ordered Cd$_{0.75}$Zn$_{0.25}$Se in Cm, #8, -1% biaxial strain parallel to (010)
functional: GLLB-SC
mean electron effective mass: 0.11 electron masses

NaSbSeTe, sheet, +2.4% uniaxial strain along a shortest lattice vector, other dimensions held
functional: HSEsol
electron affinity: 4.7 eV

EuCrC$_3$ in Pmma, #51
functional: PBE+U
largest spin moment on one atom: 6.680 μB

GaS, sheet
functional: PW91
computed smallest direct gap: 2.280 eV

RuCoNi$_2$ in R$\bar{3}$m, #166
functional: GGA-PBEsol
volume: 11 Å³ per atom

vacancy-ordered double perovskite Cs2TeCl6 in Fm-3m, -1.5% uniaxial strain along [110]
functional: PET-MAD-S 1.6 (machine-learned potential)
energy relative to the unstrained cell: 0.442 meV/atom
uniaxial stress, positive in tension: -0.287 GPa

Li5Cl4Br in I4/mmm, at 8 GPa
functional: PW91
computed smallest direct gap: 6.244 eV

RhCo in R-3m
functional: GGA-PBE
formation energy: 0.1 eV per atom

NbSiC$_2$ in P3m1, #156, P3m1 ordering, 25% unlike pairs
functional: PET-OMAD-S (machine-learned potential)
formation energy: 0.0 eV per atom

Ba2BiTaO6 in Amm2
functional: MACE-MPA-0 (machine-learned potential)
volume: 17 Å³ per atom

ordered Sc$_{0.5}$Ga$_{0.5}$N in P3m1, #156, +1.5% biaxial strain parallel to (11$\bar{2}$0)
functional: HSEsol
computed smallest direct gap: 3.301 eV

Ta$_2$NbC$_3$ in Pmc2$_1$, #26
functional: MACE-MPA-0 (machine-learned potential)
remark: without LO-TO splitting
highest zone-center phonon frequency: 761 cm⁻¹

kirschsteinite (CaFeSiO$_4$)
functional: PBE+U
computed gap between filled and empty bands at the mesh's k-points, which can be wider than the band gap (0 if under 0.1 eV): 3.43 eV

ordered AlAs$_{0.5}$Sb$_{0.5}$ in P3m1, #156, +2% biaxial strain parallel to (0001)
functional: GGA-PBE
computed smallest direct gap: 0.189 eV

EuGeN$_2$ in P3m1, #156
functional: PET-OMat-S (machine-learned potential)
bulk modulus: 83 GPa

W2IrPt in Pmm2, +3% uniaxial strain along [010], other dimensions held
functional: r²SCAN
mean distance to the nearest neighbour: 2.759 Å
shortest distance from Ir to its first shell of neighbours: 2.759 Å
longest distance from Ir to its first shell of neighbours: 2.845 Å

NaLi3H4 in Pmmm, +1.5% biaxial strain in the (100) plane
functional: GGA-PBEsol
mean electron effective mass: 0.36 electron masses

ordered MoTe$_{0.75}$S$_{1.25}$ in Cm, #8, -1% biaxial strain parallel to (100)
functional: GLLB-SC
mean electron effective mass: 0.57 electron masses

In5Sn in R32
functional: optB88-vdW
remark: doubtful: it includes the strain energy of another functional's geometry
formation energy: 0.0 eV per atom

HfSSe in P$\bar{3}$m1, #164, under an applied pressure of 2 GPa
functional: rev-vdW-DF2
elastic constant C44: 19.73 GPa

ScYAl$_2$O$_6$ in P$\bar{3}$m1, #164, under biaxial strain of +1.6% in the (11$\bar{2}$0) plane, other dimensions fixed
functional: LDA
mean electron effective mass: 0.42 electron masses

MgGeO3 in P4mm
functional: LDA
volume: 11 Å³ per atom
experiment: MgGeO3 (C2/c): volume 10.88 Å³/atom (293 K, diffraction)

ordered YSc$_{0.5}$In$_{0.25}$Ga$_{0.25}$N$_2$ in Cm, #8, -2.4% biaxial strain parallel to (001)
functional: GGA-PBEsol
volume: 12 Å³ per atom

Hf2Zr3N5 in R-3m, -1.2% uniaxial strain along [1-100]
functional: GGA-PBEsol
lattice constant a: 3.171 Å
lattice constant c: 39.54 Å
density: 10.06 g/cm³
mean distance to the nearest neighbour: 2.238 Å
shortest distance from N to its first shell of neighbours: 2.220 Å
longest distance from N to its first shell of neighbours: 2.300 Å

ordered MgGe$_{0.5}$Si$_{0.5}$N$_2$ in Pc, #7, uniaxial strain ∥ [100]: +1.6%
functional: PET-MAD-S 1.6+D3(BJ) (machine-learned potential)
energy relative to the unstrained cell: 2.370 meV/atom
uniaxial stress, positive in tension: 4.381 GPa

AlCu in R$\bar{3}$m, #166, uniaxial strain ∥ [0001]: +1.2%
functional: GGA-PBEsol
density of states within about 0.2 eV of the Fermi level: 0.304 states/eV per atom
mean Fermi velocity: 9.505 10⁵ m/s
energy relative to the unstrained cell: 1.295 meV/atom
uniaxial stress, positive in tension: 2.736 GPa

Re2S3Se, isolated sheet
functional: PBEsol+SOC
density of states within about 0.2 eV of the Fermi level: 0.238 states/eV per atom

ordered Hf$_{0.5}$Zr$_{0.5}$S$_2$ in C2/m, #12
functional: PBE+D3(BJ)
computed band gap: 0.7 eV

Ga$_5$BP$_6$ in Cm, #8
functional: GGA-PBEsol
lowest optical phonon at the zone centre (negative if imaginary): 86.61 cm⁻¹
mean electronic relative permittivity: 10.93
long-wavelength refractive index (mean over directions): 3.306

Bi-I
functional: PBEsol+D3(BJ)
remark: doubtful
density of states within about 0.4 eV of the Fermi level: 0.207 states/eV per atom

ordered MoSe$_{0.5}$Te$_{1.5}$ in P2$_1$/m, #11
functional: PET-OMAD-S (machine-learned potential)
remark: doubtful: it includes the strain energy of another functional's geometry
formation energy: -0.3 eV per atom

TlInAsBr in Fmmm, +2% biaxial strain in the (100) plane, other dimensions held
functional: rVV10
density of states at the Fermi level: 0.189 states/eV per atom